First-principles data

crystal; space group; system; functional; remark; result; lab value
GeSb2SeTe3; R3m; -0.5% biaxial strain in the (0001) plane; rVV10; -; "energy relative to the unstrained cell 0.349 meV/atom; mean in-plane stress, positive in tension -0.354 GPa"; -
ordered W0.5Mo0.5S2; Pm; +1% biaxial strain in the (001) plane; PBE+D3(BJ); doubtful; mean electron effective mass 0.62 m_e; -
Mg2HgIn2Pb; Pm; -2% biaxial strain in the (010) plane; PBEsol; -; calculated band gap 0.0 eV; -
VMoSi4; C2/m; -; r²SCAN; -; "density 5.523 g/cm³; mean distance to the nearest neighbour 2.561 Å; lattice constant a 8.407 Å; lattice constant b 3.168 Å; lattice constant c 6.315 Å; β of the conventional cell 112.0 °"; -
HfV; P-6m2; at 20 GPa; LDA (VWN); -; "density of states within about 0.2 eV of the Fermi level 1.700 states/eV per atom; mean Fermi velocity 2.344 10⁵ m/s; largest spin moment on one atom 0.000 μB"; -
LaBCO; Pmmm; -1% uniaxial strain along [001]; PBE; doubtful; density of states within about 0.4 eV of the Fermi level 0.385 states/eV per atom; -
ordered Hf0.75Zr0.25O2; I-42m; -; HSE06@PBE; -; calculated band gap 6.4 eV; -
sodium metaniobate; P4/mbm; at 8 GPa; LDA; -; "lattice constant a 5.299 Å; lattice constant c 3.894 Å; density 4.977 g/cm³; mean distance to the nearest neighbour 2.030 Å; mean distance from the Nb site to its 6 nearest neighbours 1.946 Å"; "NaNbO3 (lueshite, Pbcm) at ambient pressure: density = 4.44 g/cm³; NaNbO3 (phase II, tetragonal, P4/mbm) at ambient pressure: a = 5.564, c = 3.943 Å (873 K)"
In3Sn; Cmmm; -1.5% biaxial strain in the (010) plane; PET-OMAD-S (machine-learned potential); "doubtful: it relaxed to a cell whose proportions differ from the given one's by over 8%; without LO-TO splitting"; highest zone-center phonon frequency 110 cm-1; -
IrNi7Si8; Cm; -; GFN1-xTB (tight binding); doubtful: it relaxed to a cell whose proportions differ from the given one's by over 8%; volume 14 Å³/atom; -
GeBi2SeTe3; -; sheet; rev-vdW-DF2; -; calculated smallest direct gap 0.821 eV; -
MnF2; P42/mnm; on the lattice of FeF2; LDA; -; largest spin moment on one atom 4.782 μB; unstrained MnF2 (rutile, P42/mnm): ordered moment = 5 μB (for Mn)
V4CN3; P3m1; at 1.5 GPa; r²SCAN; -; density of states within about 0.2 eV of the Fermi level 0.669 states/eV per atom; -
K2Bi4S7; C2/c; -; MS2; doubtful: it includes the strain energy of another functional's geometry; formation energy -0.6 eV/atom; -
rocksalt silver monochloride; -; -; PBEsol; -; volume 20 Å³/atom; volume = 21.33 Å³/atom (diffraction)
Ti3VO8; C2/m; -1.5% uniaxial strain along [010]; PBEsol; -; "longest distance from Ti to its first shell of neighbours 1.986 Å; mean transverse strain 0.509 %"; -
Ru3Co2Ga5; R-3m; +3% biaxial strain in the (0001) plane; PBE; -; "energy relative to the unstrained cell 23.16 meV/atom; mean in-plane stress, positive in tension 9.444 GPa"; -
TaMn6Al3As3; P-6m2; -; WC; -; net magnetic moment 0.9 μB/atom; -
Zn2SeTe; P3m1; -; GLLB-SC; -; mean electron effective mass 0.11 m_e; -
Ba2TiSnO6; Amm2; -1% uniaxial strain along [001]; PBE; -; mean electron effective mass 0.41 m_e; -
ordered Mg0.5Zn0.5SiN2; Pc; +3.6% shear strain between [010] and [001]; HSE06@PBE; -; calculated band gap 4.8 eV; -
ordered GaSe0.5S0.5; -; isolated sheet; PBE+D3; doubtful; ionization energy 6.0 eV; -
Al3PAs2; P3m1; -; GW (G₀W₀@PBE); -; calculated band gap 2.0 eV; -
Sn2ZrS6; P-3m1; -; PBE+D3(BJ); -; volume 22 Å³/atom; -
La2FeO4; I4/mmm; -; PBEsol; -; calculated band gap 0.0 eV; -
Co2NiSi6; Cmcm; -; PBE+D2; doubtful: it includes the strain energy of another functional's geometry; energy relative to the I4/mmm order -3.363 meV/atom; -
PbCdSSe; R3m; +2% biaxial strain in the (11-20) plane; PBEsol; -; volume 24 Å³/atom; -
Ge2SbGaTe5; P3m1; -2.4% biaxial strain in the (0001) plane; RPBE; -; density of states within about 0.2 eV of the Fermi level 0.318 states/eV per atom; -
NiAs-type PtSn; P63/mmc; -3% uniaxial strain along [11-20], other dimensions held; PBEsol; without LO-TO splitting; highest zone-center phonon frequency 196 cm-1; -
Ba2PbTiO6; Pmm2; -3.6% uniaxial strain along [100]; r²SCAN; -; volume 14 Å³/atom; -
Na3Li3Cl4I2; P2/m; -3% biaxial strain in the (100) plane; PBEsol; -; volume 22 Å³/atom; -
CoAgCu; Imm2; -; PBEsol; -; "density of states within about 0.2 eV of the Fermi level 1.379 states/eV per atom; mean Fermi velocity 2.232 10⁵ m/s; spin polarisation near the Fermi level -76.76 %; largest spin moment on one atom 1.605 μB"; -